{"compound": "tetradymite-type Sb2SeTe2", "system": "Sb-site Al (Al_Sb), Al doping level: 7.14%", "method": "HISS+SOC", "computed widest DOS gap near the Fermi level EF [eV]": 0.558, "computed highest occupied to lowest unoccupied eigenvalue gap [eV]": 0.558, "expt.": "undoped Sb2SeTe2 (R-3m): band gap = 0.34 eV (296 K, optical transmission)"}
{"compound": "In2GaAlN4", "space_group": "P-42m", "system": "neutral Ga vacancy, 32-atom cell", "method": "TPSS", "net μ_spin per cell [μB]": 2.999, "largest single-site spin moment (m_max) [μB]": 0.426}
{"compound": "G-phase MnAl12", "system": "Al-site Cd (Cd_Al), 1 of 24 replaced", "method": "HISS+SOC", "density of states N(E) averaged over approximately EF ± 0.4 eV [states/eV per atom]": 0.232}
{"compound": "MgZnO2", "space_group": "Pna2_1", "system": "(100) surface, 14.1 Å thick film", "method": "BEEF-vdW", "conduction band minimum below the vacuum level [eV]": 3.8}
{"compound": "BaHfSe3", "space_group": "Cmcm", "system": "(001) surface, 10.4 Å thick film", "method": "WC", "conduction band minimum below the vacuum level [eV]": 3.6}
{"compound": "La4GaSb", "space_group": "C2/c", "system": "(100) surface, 12.3 Å thick film", "method": "DFT-r2SCAN", "specific surface energy [J m⁻²]": 1.0}
{"compound": "CdHgZn2Te4", "space_group": "Pmm2", "method": "DFT-HSE06", "computed widest DOS gap near the Fermi level EF [eV]": 1.308, "computed highest occupied to lowest unoccupied eigenvalue gap [eV]": 1.308}
{"compound": "Zr2VFe3", "space_group": "P63/mmc", "system": "(10-10) surface, 13.0 Å film", "method": "WC", "remark": "doubtful", "work function Φ [eV]": 3.1}
{"compound": "LiPrO2", "space_group": "P2_1/c", "method": "MACE-MPA-0 (machine-learned potential)", "cell volume per atom [Å^3/atom]": 13}
{"compound": "FePt4Pd4", "space_group": "I4/mmm", "system": "(100) surface, 8.2 Å thick film", "method": "vdW-DF-cx", "remark": "doubtful: it includes the strain energy of another functional's geometry", "specific surface energy [J m⁻²]": 2.6}
{"compound": "Hf2Zr2S5Se3", "space_group": "Pm", "system": "neutral Se vacancy (site 3 of 3), 24-atom cell, from the pure elements", "method": "r2SCAN+D3(BJ)", "formation energy [eV]": 3.7}
{"compound": "La3Zn2Sn2", "space_group": "Immm", "system": "neutral interstitial O (O_i), vs. pure elements, 35 atoms/cell", "method": "r2SCAN+D3(BJ)", "formation energy [eV]": -5.1}
{"compound": "HfTaV2Ge2", "space_group": "P4mm", "system": "Hf-site Zr (Zr_Hf), 1 of 4 replaced", "method": "r2SCAN+D3(BJ)-ATM", "density of states N(E) averaged over approximately EF ± 0.4 eV [states/eV per atom]": 0.427}
{"compound": "MnS2", "system": "Fe substituting for Mn in a sheet, 25% Fe", "method": "PBEsol+SOC", "work function Φ [eV]": 5.8}
{"compound": "SrCdAsI", "space_group": "R-3m", "system": "sheet, 2 layers", "method": "DFT-r2SCAN", "conduction band minimum below the vacuum level [eV]": 4.6}
{"compound": "La3Al2O7", "space_group": "I4/mmm", "system": "Al-site Pb (Pb_Al), 1 of 8 replaced", "method": "BEEF-vdW", "remark": "doubtful: it includes the strain energy of another functional's geometry", "substitutional energy [eV]": 7.0}